Simulation summary

Formula; Space group; Case; Method; Result; observed
MgBeZn2S4; No. 160; +1.2% uniaxial strain along [1-100]; GGA-PBEsol; "lattice constant a 3.774 Å; lattice constant c 36.96 Å; density 3.223 g/cm³; mean distance to the nearest neighbour 2.250 Å; shortest distance from Be to its first shell of neighbours 2.077 Å; longest distance from Be to its first shell of neighbours 2.273 Å"; -
ordered Ge0.5Si0.5O2; No. 164; -; r²SCAN; "lattice constant a 5.396 Å; lattice constant c 8.915 Å; density 2.433 g/cm³; mean distance to the nearest neighbour 1.647 Å"; -
Ru5CuAl6; No. 65; -3.6% uniaxial strain along [001]; GGA-PBEsol; "lattice constant a 6.025 Å; lattice constant b 17.87 Å; lattice constant c 2.894 Å; density 7.789 g/cm³; mean distance to the nearest neighbour 2.542 Å; shortest distance from Al to its first shell of neighbours 2.530 Å"; -
ordered Hf0.25Ti0.75Si; No. 59; -; GGA-PBEsol; "lattice constant a 3.632 Å; lattice constant b 7.485 Å; lattice constant c 8.868 Å; density 5.986 g/cm³; mean distance to the nearest neighbour 2.602 Å"; -
LiBO2; No. 14; -2.25% uniaxial strain along [001]; GGA-PBEsol; "lattice constant a 5.886 Å; lattice constant b 4.372 Å; lattice constant c 6.261 Å; density 2.280 g/cm³; mean distance to the nearest neighbour 1.497 Å; shortest distance from Li to its first shell of neighbours 1.925 Å"; "LiBO2 (monoclinic, infinite BO2 chains, P21/c): a = 5.853, b = 4.346 Å (single crystal, P2_1/c setting, single-crystal XRD, on the paper's own axes); unstrained LiBO2 (P21/c): density = 2.18 g/cm³"
B2 MgAu; No. 221; -; GGA-PBE; "lattice constant a 3.303 Å; density 10.20 g/cm³; mean distance to the nearest neighbour 2.860 Å"; a = 3.266 Å (CsCl type (B2))
ZrO2; Pca21; -; GGA-PBEsol; "lattice constant a 5.258 Å; lattice constant b 5.054 Å; lattice constant c 5.073 Å; density 6.071 g/cm³; mean distance to the nearest neighbour 2.068 Å; shortest distance from Zr to its first shell of neighbours 2.037 Å"; "a = 5.26, b = 5.068, c = 5.077 Å (diffraction, on the paper's own axes); ZrO2 (phase not stated): density = 6.1 g/cm³ (ceramic, approximate value)"
CoPtNi6Si4; No. 6; +0.8% uniaxial strain along [010]; GGA-PBE; "lattice constant a 5.115 Å; lattice constant b 3.751 Å; lattice constant c 7.222 Å; density 8.611 g/cm³; mean distance to the nearest neighbour 2.327 Å; shortest distance from Co to its first shell of neighbours 2.319 Å"; -
TaSnSe4; No. 164; -1.5% biaxial strain in the (0001) plane; PBE+D3(BJ); "lattice constant a 3.593 Å; lattice constant c 12.25 Å; density 7.461 g/cm³; mean distance to the nearest neighbour 2.645 Å; shortest distance from Se to its first shell of neighbours 2.622 Å; longest distance from Se to its first shell of neighbours 2.668 Å"; -
In3Ga2AlP6; No. 156; -1.2% biaxial strain in the (0001) plane; GGA-PBEsol; "lattice constant a 3.956 Å; lattice constant c 19.80 Å; density 4.313 g/cm³; mean distance to the nearest neighbour 2.403 Å; shortest distance from Ga to its first shell of neighbours 2.343 Å; longest distance from Ga to its first shell of neighbours 2.402 Å"; -
WS2; P63/mmc; -1.2% biaxial strain in the (0001) plane; PBE+D3(BJ); "lattice constant a 3.115 Å; lattice constant c 12.18 Å; density 8.048 g/cm³; mean distance to the nearest neighbour 2.400 Å; shortest distance from S to its first shell of neighbours 2.400 Å; longest distance from S to its first shell of neighbours 2.400 Å"; "unstrained WS2 (C7, P63/mmc): a = 3.16, c = 12.3 Å; unstrained WS2 (molybdenite, P63/mmc): density = 7.7325 g/cm³ (299 K, X-ray diffraction)"
HfSSe; P-3m1; at 4 GPa; PBE+D3(BJ); "lattice constant a 3.585 Å; lattice constant c 11.31 Å; density 7.635 g/cm³; mean distance to the nearest neighbour 2.581 Å; shortest distance from S to its first shell of neighbours 2.529 Å; longest distance from S to its first shell of neighbours 2.529 Å"; HfSSe (CdI2 type, P-3m1) at ambient pressure: a = 3.682 Å